Calculated properties

At the r²SCAN level, Tc3Co intermetallic (R-3m, no. 166) shows a bulk modulus B of 290 GPa.

According to r2SCAN+rVV10, Au2TeBr6 (R-3, no. 148) has a bulk modulus B of 22 GPa.

At the r²SCAN level, tau-Ni23B6 shows a bulk modulus B of 239 GPa.

At the GGA-PBEsol level, HfZn (Pm-3m) shows a bulk modulus B of 128 GPa.

According to r2SCAN+rVV10, BeWH4CO4 (F-43m, no. 216) has a bulk modulus B of 93 GPa.

At the r²SCAN level, the aluminum vanadium molybdenum sulfide AlV3Mo6S18 (P63/mmc, no. 194) shows a bulk modulus B of 66 GPa.

At the r2SCAN+rVV10 level, Ca2PbF6 (P-3m1) shows a bulk modulus B of 87 GPa.

According to r²SCAN, HfPt5Be intermetallic (P4/mmm, no. 123) has a bulk modulus B of 231 GPa.

At the r²SCAN level, MnGa3Nb11WO36 (P1, no. 1) shows a bulk modulus B of 100 GPa.

According to r²SCAN, Pt8Ag intermetallic (P-31m, no. 162) has a bulk modulus B of 250 GPa.

According to r²SCAN, Ag4Hg4V3O12(AsO4) (C2, no. 5) has a bulk modulus B of 61 GPa.

According to r²SCAN, the cesium gadolinium osmium silicide CsGdOs4Si4 (P4/mmm, no. 123) has a bulk modulus B of 67 GPa.

According to r2SCAN+rVV10, Ga2GeTe4 (R-3m) has a bulk modulus B of 29 GPa.

According to r2SCAN+rVV10, RbKNaBiTe3 (P213) has a bulk modulus B of 15 GPa.

According to r²SCAN, YZrNi2 intermetallic (Pmn21, no. 31) has a bulk modulus B of 109 GPa.

According to r²SCAN, RbZr10O4N8 (P21/m) has a bulk modulus B of 127 GPa.

According to r2SCAN+U, SrMn4(PO4)6 (R-3, no. 148) has a bulk modulus B of 77 GPa.

At the r²SCAN level, the iridium palladium antimonide IrPd3Sb4 (P-3m1, no. 164) shows a bulk modulus B of 125 GPa.

At the r2SCAN+D4 level, the bismuth oxide Bi2O3 (P2/c, no. 13) shows a bulk modulus B of 51 GPa. In experiments on Bi2O3 (alpha, monoclinic, P21/c), the bulk modulus is 85.4 GPa (powder, 300 K, high-pressure synchrotron XRD).

At the r²SCAN level, the lithium magnesium zirconium germanide Li3Mg22ZrGe13 (R3, no. 146) shows a bulk modulus B of 54 GPa.

According to r²SCAN, the lead hafnium titanium oxide Pb4HfTi3O12 (I4mm, no. 107) has a bulk modulus B of 87 GPa.

At the r²SCAN level, Ti6MnCu4Cd2 (I4/mmm) shows a bulk modulus B of 130 GPa.

At the r2SCAN+rVV10 level, the thallium oxide Tl2O (P63/mmc, no. 194) shows a bulk modulus B of 31 GPa.

At the r²SCAN level, CoNi7 (Fm-3m) shows a bulk modulus B of 217 GPa.

At the r2SCAN+rVV10 level, LuYO3 (P63/mmc) shows a bulk modulus B of 155 GPa.

At the r2SCAN+rVV10 level, Li2Ba2AgAsTe2 (P-3m1) shows a bulk modulus B of 38 GPa.

According to r²SCAN, the barium lanthanum oxide BaLaO (P4/nmm, no. 129) has a bulk modulus B of 22 GPa.

At the r²SCAN level, the iridium zinc aluminum silicide Ir12Zn7Al4Si (P-3m1, no. 164) shows a bulk modulus B of 246 GPa.

According to r2SCAN+D4, the bismuth selenide Bi20Se3 (P-3m1, no. 164) has a bulk modulus B of 33 GPa.

At the GGA-PBEsol level, delta1-MoN shows a bulk modulus B of 380 GPa. In experiments on MoN (P63mc), the bulk modulus is 345 GPa (powder, synchrotron X-ray diffraction in a diamond anvil cell).

According to r²SCAN, Ba2SrNiNb2O9 (P-3m1, no. 164) has a bulk modulus B of 153 GPa.

At the r²SCAN level, Ba3O(TeO3)2 (P-1, no. 2) shows a bulk modulus B of 35 GPa.